{"compound": "W3MoS8", "space_group": "P-6m2", "method": "PBE+D3(BJ)", "cell parameter a [Å]": 3.152, "lattice constant c [Å]": 24.23, "theoretical density [g/cc]": 7.199, "mean nearest-neighbour distance [Å]": 2.405, "shortest W–X distance (X in the first shell) [Å]": 2.407, "longest W bond length in the first coordination shell [Å]": 2.407}
{"compound": "AgCrMnO4", "space_group": "Cmcm", "method": "PBE+U", "cell parameter a [Å]": 5.821, "b-axis length [Å]": 9.066, "lattice constant c [Å]": 6.873}
{"compound": "La₂MnFeO₆ (lanthanum manganese iron oxide)", "space_group": "P2₁/c", "method": "PBE+U", "cell parameter a [Å]": 5.520, "b-axis length [Å]": 5.569, "lattice constant c [Å]": 9.800, "conventional-cell β [degrees]": 123.3}
{"compound": "Er₄Ni₇Ge₆ (erbium nickel germanide)", "space_group": "Im3̄m", "method": "GGA-PBE", "cell parameter a [Å]": 8.143}
{"compound": "pre-perovskite PbTiO3", "space_group": "I4/m", "method": "GGA-PBE", "cell parameter a [Å]": 12.70, "lattice constant c [Å]": 3.794, "theoretical density [g/cc]": 6.584, "mean nearest-neighbour distance [Å]": 1.928, "experimental value": "a = 12.385, c = 3.82 Å (293 K, diffraction); PbTiO3 (P4mm): density 7.9 g/cm³ (single crystal)"}
{"compound": "HfTiV2O8", "space_group": "Cmm2", "method": "GGA-PBE", "cell parameter a [Å]": 6.526, "b-axis length [Å]": 6.651, "lattice constant c [Å]": 6.045, "theoretical density [g/cc]": 5.775, "mean nearest-neighbour distance [Å]": 1.897, "shortest V–X distance (X in the first shell) [Å]": 1.798}
{"compound": "PtSn₄ intermetallic", "space_group": "Ccce", "system": "-1.5% uniaxial strain along [001]", "method": "r²SCAN", "remark": "doubtful: the k-mesh, or the interpolation on it, may be too coarse", "cell parameter a [Å]": 6.480, "lattice constant c [Å]": 6.361, "experimental value": "PtSn4 (orthorhombic PtSn4, Ccce): a = 6.418, b = 11.366, c = 6.384 Å (Ccce setting, diffraction refinement, on the paper's own axes)"}
{"compound": "Eu₃Tl₄Si₆ (europium thallium silicide)", "space_group": "P3̄m1", "method": "PBE+U", "cell parameter a [Å]": 4.456, "lattice constant c [Å]": 19.66}
{"compound": "GeSiCSn", "space_group": "Pmn2₁", "system": "-1.5% uniaxial strain along [100]", "method": "GGA-PBEsol", "cell parameter a [Å]": 3.053, "b-axis length [Å]": 8.579, "lattice constant c [Å]": 5.079, "theoretical density [g/cc]": 5.778, "mean nearest-neighbour distance [Å]": 2.139, "shortest Si–X distance (X in the first shell) [Å]": 1.861}
{"compound": "WMoTe₄ (tungsten molybdenum telluride)", "space_group": "Pmmn", "system": "-0.75% uniaxial strain along [001]", "method": "rVV10", "cell parameter a [Å]": 3.604, "b-axis length [Å]": 14.26, "lattice constant c [Å]": 6.188, "theoretical density [g/cc]": 8.253, "mean nearest-neighbour distance [Å]": 2.761, "shortest Mo–X distance (X in the first shell) [Å]": 2.761}
{"compound": "TiNbCu₄ intermetallic", "space_group": "Amm2", "method": "r²SCAN", "cell parameter a [Å]": 4.369, "b-axis length [Å]": 8.164, "lattice constant c [Å]": 4.535, "theoretical density [g/cc]": 8.110, "mean nearest-neighbour distance [Å]": 2.571, "shortest Cu–X distance (X in the first shell) [Å]": 2.549}
{"compound": "Ti₂O₃ (titanium oxide)", "space_group": "R3̄m", "method": "GGA-PBE", "cell parameter a [Å]": 6.207, "lattice constant c [Å]": 10.57, "theoretical density [g/cc]": 2.029, "mean nearest-neighbour distance [Å]": 1.821, "shortest Ti–X distance (X in the first shell) [Å]": 1.821, "longest Ti bond length in the first coordination shell [Å]": 1.821, "experimental value": "Ti2O3 (R-3c): density 4.53 g/cm³ (298 K)"}